formula  symmetry  case  functional  theoretical E_gap [eV]  observed
InGaN2  P-4m2  strained +3.6% in shear between [110] and [001]  PBE  0.32  In0.5Ga0.5N (alloy, wurtzite, P63mc): band gap 1.75 eV (film, 295 K, optical absorption)
NaBiS2  R-3m  (0001) biaxial strain, ε = -0.5%  HSE06@PBE  2.12  NaBiS2 (alloy, Fm-3m): band gap 1.4 eV (nanostructure, optical absorption)
LuAsSe2Te2  P-6m2  -  LDA (VWN)  0.00  -
SrC2-I  -  uniaxial [110] strain of -1.5%  HSE06@PBE  2.87  -
VW3Se4Te4  P3m1  -  r2SCAN+rVV10  0.00  -
Ga3NPAs  P3m1  -  HSE03  0.00  -
TaNbO5  P21/m  -  PBE0@PBE  4.70  -
hexagonal GaN  -  -  PBE  1.73  band gap 3.3 eV (298 K)